Simulation summary

compound & case & theory & remark & result & experiment \\
\hline
CaF2-type platinum dialuminide & P = 1.5 GPa & r2SCAN & without LO-TO splitting & top zone-centre optical mode 303 cm^-1 & - \\
zinc oxide (ZnO) & - & RPBE & - & mean atomic volume 13 Å³ per atom & volume 11.80 Å³/atom (diffraction) \\